Task: estimate the MVS result for Sr2MgPd4Sb3 (P-4m2, no. 115).
Answer: DOS within ~0.2 eV of EF 0.390 states/eV per atom

Q: What does r²SCAN give for LuFeGe2 (Cmcm) (-4.5% biaxial strain in the (001) plane)?
A: The DOS within ~0.2 eV of EF is 0.782 states/eV per atom, the total energy per atom referenced to zero strain is 21.44 meV atom⁻¹ and the mean in-plane stress σ∥ (positive = tensile) is -5.115 GPa.

Q: What does HSE give for LaCoAs (I4_1md, no. 109)?
A: The DOS within ~0.2 eV of EF is 0.418 states/eV per atom, the Voigt–Reuss–Hill shear modulus is 49.00 GPa, the Young's modulus (Voigt–Reuss–Hill average) is 127.3 GPa, the elastic modulus C11 is 159.6 GPa, the elastic modulus C12 is 79.00 GPa and the elastic modulus C13 is 69.95 GPa.

Task: estimate the AM05 result for Ni2Au (P-3m1, no. 164).
Answer: DOS within ~0.2 eV of EF 1.573 states/eV per atom, ⟨vF⟩ 2.215 10⁵ m/s, DOS spin polarization near EF -76.42 % and maximum site-projected spin moment 0.671 μ_B

Q: What does r²SCAN+SOC give for Ba2RuPbS6 (P4/mmm)?
A: The DOS within ~0.2 eV of EF is 0.372 states/eV per atom, the maximum site-projected spin moment is 2.000 μ_B and the largest magnitude of the atomic orbital moment μL is 0.067 μ_B.

Task: estimate the optPBE-vdW result for Ba2TiPbO6 (P4/mmm).
Answer: DOS within ~0.2 eV of EF 0.236 states/eV per atom

Task: estimate the DFT-LDA result for Lu4AsTe3 (Cmmm, no. 65) (at 0.5 GPa).
Answer: DOS within ~0.2 eV of EF 0.405 states/eV per atom

Task: estimate the LDA+SOC result for rutile vanadium(IV) oxide.
Answer: DOS within ~0.2 eV of EF 0.665 states/eV per atom, maximum site-projected spin moment 0.893 μ_B and largest magnitude of the atomic orbital moment μL 0.019 μ_B

Q: What does DFT-LDA give for VHfPtSe6 (P3m1)?
A: The DOS within ~0.2 eV of EF is 0.365 states/eV per atom, the DOS spin polarization near EF is 65.49 % and the maximum site-projected spin moment is 1.250 μ_B.

Q: What does vdW-DF3-opt1 give for La6InPb2 (P-62m, no. 189)?
A: The DOS within ~0.2 eV of EF is 1.533 states/eV per atom.

Task: estimate the r²SCAN result for Y2ZrO2 (I4/mmm, no. 139).
Answer: DOS within ~0.2 eV of EF 0.832 states/eV per atom, Voigt–Reuss–Hill shear modulus 32.93 GPa, Young's modulus (Voigt–Reuss–Hill average) 83.88 GPa, elastic modulus C11 122.9 GPa, elastic modulus C12 62.19 GPa and elastic modulus C13 32.15 GPa

Task: estimate the OFR2 result for Pt3CoGe4 (Pm, no. 6).
Answer: DOS within ~0.2 eV of EF 0.340 states/eV per atom

Q: What does DFT-LDA give for AsSb5 (Cm, no. 8)?
A: The DOS within ~0.2 eV of EF is 0.096 states/eV per atom.

Task: estimate the OFR2 result for MoRhCo6 (P4/mmm, no. 123).
Answer: DOS within ~0.2 eV of EF 1.104 states/eV per atom, DOS spin polarization near EF -32.58 % and maximum site-projected spin moment 1.449 μ_B

Task: estimate the PBEsol+D3(BJ) result for AgCuSn (I4/mmm, no. 139).
Answer: DOS within ~0.2 eV of EF 0.298 states/eV per atom

Task: estimate the r²SCAN-L result for SrNiRuGe2 (I-4m2) (+1.6% biaxial strain in the (100) plane, other dimensions held).
Answer: DOS within ~0.2 eV of EF 0.374 states/eV per atom, total energy per atom referenced to zero strain 4.495 meV atom⁻¹ and mean in-plane stress σ∥ (positive = tensile) 2.743 GPa

Task: estimate the MS-B86bl result for Sr2Pd3CdBi4 (P-4m2, no. 115) (remark: doubtful).
Answer: DOS within ~0.2 eV of EF 0.313 states/eV per atom

Task: estimate the OFR2 result for Hf3Ru4Zn (R-3m, no. 166) (+3% biaxial strain in the (0001) plane).
Answer: DOS within ~0.2 eV of EF 0.474 states/eV per atom

Task: estimate the SOGGA result for CeCo3B2 (P6/mmm, no. 191).
Answer: DOS within ~0.2 eV of EF 0.530 states/eV per atom

Q: What does r²SCAN give for Ta2Co2Al (P4/mbm, no. 127) (+3% biaxial strain in the (001) plane) (remark: doubtful: the k-mesh, or the interpolation on it, may be too coarse)?
A: The DOS within ~0.2 eV of EF is 0.676 states/eV per atom.

Task: estimate the EV93 result for Ti2Nb2MoNi (P4mm) (+3% biaxial strain in the (110) plane).
Answer: DOS within ~0.2 eV of EF 1.035 states/eV per atom

Task: estimate the HSE result for Pd3AgCu2Au2 (R3m, no. 160) (on the lattice of Ni3AgCu2Au2).
Answer: DOS within ~0.2 eV of EF 0.238 states/eV per atom

Q: What does HSE give for PuRhIn (P-62m) (remark: not the ground state)?
A: The DOS within ~0.2 eV of EF is 0.591 states/eV per atom, the DOS spin polarization near EF is 16.47 % and the maximum site-projected spin moment is 4.911 μ_B.

Q: What does MS0 give for Sc4ZrN5 (I4/m, no. 87) (+1% biaxial strain in the (100) plane)?
A: The DOS within ~0.2 eV of EF is 0.143 states/eV per atom.

Task: estimate the GGA-PBEsol result for MgGa6Al (P4/mmm, no. 123) (at 10 GPa).
Answer: DOS within ~0.2 eV of EF 0.347 states/eV per atom

Q: What does WC give for NiIr7 (I4/mmm) (on the lattice of NiCu7)?
A: The DOS within ~0.2 eV of EF is 0.861 states/eV per atom.

Q: What does r²SCAN give for Fe2CoPd3Ni2 (R3m, no. 160) (at 1.5 GPa)?
A: The DOS within ~0.2 eV of EF is 0.919 states/eV per atom, the DOS spin polarization near EF is -66.57 % and the maximum site-projected spin moment is 3.130 μ_B.

Experiment gives unstrained Ti3Cu4 (I4/mmm) an ordered moment of 0.17 μB (single crystal, for Ti, 5 K, single-crystal neutron diffraction).
Q: What does GGA-PBEsol give for Ti3Cu4 (I4/mmm, no. 139) (+2.4% biaxial strain in the (001) plane)?
A: The DOS within ~0.2 eV of EF is 0.544 states/eV per atom, the DOS spin polarization near EF is 3.95 %, the maximum site-projected spin moment is 0.211 μ_B and the total energy per atom referenced to zero strain is 9.708 meV atom⁻¹.

Task: estimate the HSE12 result for Rh5PtNi4 (P3m1) (remark: doubtful: the cells may be in different spin or electronic states, so their differences needn't come from the stated change).
Answer: DOS within ~0.2 eV of EF 0.373 states/eV per atom, DOS spin polarization near EF 6.63 % and maximum site-projected spin moment 1.325 μ_B

Q: What does SCAN give for Mo2Ir3 (P3m1, no. 156) (at 12 GPa)?
A: The DOS within ~0.2 eV of EF is 0.706 states/eV per atom.

Q: What does SCAN+rVV10 give for cubic BaNbO3 (+1% biaxial strain in the (111) plane, other dimensions held)?
A: The DOS within ~0.2 eV of EF is 0.257 states/eV per atom, the total energy per atom referenced to zero strain is 3.395 meV atom⁻¹ and the mean in-plane stress σ∥ (positive = tensile) is 4.223 GPa.

Q: What does optB88-vdW give for TaVPt8 (Cmmm, no. 65) (remark: doubtful: the k-mesh, or the interpolation on it, may be too coarse)?
A: The DOS within ~0.2 eV of EF is 1.168 states/eV per atom.